Simulation summary

formula & symmetry & case & expt. & theory & remark & result \\
\hline
CaSnO3 (calcium tin oxide) & R-3 & - & band gap 4.4 eV (powder, optical absorption) & HSE06 & - & calculated widest DOS gap near the Fermi level EF 4.804 eV; calculated energy gap between occupied and unoccupied states 4.804 eV \\
Ba-Ag-Ga compound Ba3Ag8Ga3 & P-1 & neutral Ag-site vacancy (VAg) (next to 4 Ag, 5 Ba and 1 Ga), periodic cell with 28 atoms & - & HSE06 & - & near-Fermi-level density of states (DOS, window half-width ≈ 0.4 eV) 0.419 states/eV per atom \\
monoclinic As2Te3 & - & gold atom occupying a tellurium lattice site (site 3 of 3), 1 in every 18 substituted & undoped As2Te3 (monoclinic, C2/m): band gap 1.0 eV (0 K) & HSE06 & - & calculated widest DOS gap near the Fermi level EF 0.264 eV; calculated energy gap between occupied and unoccupied states 0.000 eV \\
Li3As (lithium arsenide) & P6_3/mmc & (0001) face, film 3.9 angstroms in thickness & - & HSE06 & - & electron affinity χ 1.69 eV \\
CuGeAsSe & R3m & neutral Se self-interstitial (Se_i), periodic cell with 28 atoms & - & optB86b-vdW & - & near-Fermi-level density of states (DOS, window half-width ≈ 0.4 eV) 0.312 states/eV per atom \\
Ru-Co-Ni compound RuCo4Ni2 & I4mm & (1 0 0) face, film 3.8 angstroms in thickness & - & r²SCAN & - & total magnetic moment per atom 1.56 μB per atom \\
Zr-Ru-Al compound ZrRuAl & P31m & Zn-on-Al substitution (ZnAl), 1 in every 9 substituted & - & MS-PBEl & doubtful: it includes the strain energy of another functional's geometry & ΔE_sub 0.82 eV \\
Sc7InN8 (scandium indium nitride) & P4/mmm & Y-on-Sc substitution (YSc) (site 1 of 4), 14.3% Y doping & - & r2SCAN+SOC & - & calculated widest DOS gap near the Fermi level EF 0.401 eV; calculated energy gap between occupied and unoccupied states 0.401 eV \\